DFT results

## MgO [#156]
r2SCAN results
remark: without LO-TO splitting
highest zone-center phonon frequency: 685 cm-1
experimental value: MgO (rocksalt, Fm-3m): highest zone-centre phonon 401 cm⁻¹ (powder, IR absorption)

## Ag₄Zn₂InGa [#65], +0.75% uniaxial strain along [001]
HSE06 results
remark: without LO-TO splitting
highest zone-center phonon frequency: 163 cm-1

## Zn2OSe [I-42d]
PET-OMat-S (machine-learned potential) results
remark: without LO-TO splitting
highest zone-center phonon frequency: 428 cm-1

## stannite Cu₂CdSnTe₄
GAM results
remark: without LO-TO splitting
highest zone-center phonon frequency: 166 cm-1
experimental value: highest zone-centre phonon 196 cm⁻¹ (powder, Raman)

## TaNb₂W₃C₃ [#156]
PET-OMat-S (machine-learned potential) results
remark: without LO-TO splitting
highest zone-center phonon frequency: 643 cm-1

## Mg₂LuAs₂ [#164]
PET-OMAD-S (machine-learned potential) results
remark: without LO-TO splitting
highest zone-center phonon frequency: 268 cm-1

## LaNiGe2Si [I4mm]
MACE-MPA-0 (machine-learned potential) results
remark: without LO-TO splitting
highest zone-center phonon frequency: 296 cm-1

## PtCu₃ [#12]
HSE06 results
remark: without LO-TO splitting
highest zone-center phonon frequency: 235 cm-1

## GaAl₃AsSb₃ [#160], +3% uniaxial strain along [1-100], other dimensions held
PET-OMat-S+D3(BJ) (machine-learned potential) results
remark: without LO-TO splitting
highest zone-center phonon frequency: 351 cm-1

## GaSe [#58]
r²SCAN+D4 results
remark: without LO-TO splitting
highest zone-center phonon frequency: 303 cm-1
experimental value: GaSe (ε, P-6m2): highest zone-centre phonon 308.6 cm⁻¹ (298 K, A1' mode, Raman)

## Hf2TaSe4Te2 [P3m1], +1% uniaxial strain along [1-100]
rVV10 results
remark: without LO-TO splitting
highest zone-center phonon frequency: 216 cm-1

## Cs₂PoBrCl₅ [#107], +3% biaxial strain in the (100) plane
r2SCAN results
remark: without LO-TO splitting
highest zone-center phonon frequency: 274 cm-1